DFT results

When the (110) surface of FeN₄ (iron tetranitride) [No. 2] (7.1 Å film) is calculated with r²SCAN, the near-Fermi-level density of states (DOS, window half-width ≈ 0.2 eV) is 0.254 states/eV per atom, the spin polarization around the Fermi energy is 58.66 % and the largest single-site spin moment (m_max) is 2.782 Bohr magnetons.
We ran HSE on V₂CSn MAX phase(11-20) [No. 194] (4.6 Å film) (remark: doubtful: it includes the strain energy of another functional's geometry) and found that its E_surf is 2.1 J m⁻².
When Zr₃PtNi₂Zn₃(10-10) [No. 189] (18.0 Å film) is calculated with r²SCAN+rVV10, the electron work function is 3.9 eV.
We ran MACE-MPA-0 (machine-learned potential) on Ti₃Ir₂NiGa₃ [No. 189] (remark: without LO-TO splitting) and found that its ω_max(Γ) is 232 1/cm.
We ran GGA-PBEsol on Ge_In (14-fold site) in Ca₄MgIn₃ [No. 166] (1 in 12) and found that its substitutional energy is -0.1 eV.
We ran LDA on Ga2AlN3 [C2221] and found that its computed minimum direct energy gap is 2.526 eV. Measurements on Ga2AlN3 (alloy, P63mc) find a band gap of 4.09 eV (film, photoluminescence peak).
We ran r²SCAN+rVV10+SOC on the (001) surface of NaCdAs [Pnma] (12.0 Å film) (remark: doubtful: it includes the strain energy of another functional's geometry) and found that its E_surf is 0.6 J m⁻².
When CoNiInSb [P21] is calculated with HSE12s, the near-Fermi-level density of states (DOS, window half-width ≈ 0.2 eV) is 0.325 states/eV per atom.
We ran vdW-DF2 on Liᵢ× in H₂MnAsO₅ [No. 15] (36-atom cell, from the pure elements) (remark: not the ground state; doubtful: it includes the strain energy of another functional's geometry) and found that its formation enthalpy is -2.2 eV.
When Rh₆Zn₅B(001) [No. 71] (12.2 Å film) is calculated with AM05, the electron work function is 4.3 eV.
We ran r²SCAN on LaCsSTe [R3m] and found that its volume per atom is 38 Å³ per atom.
When MgSc₂O [No. 160] is calculated with r²SCAN, the enthalpy of formation is -1.6 eV atom⁻¹.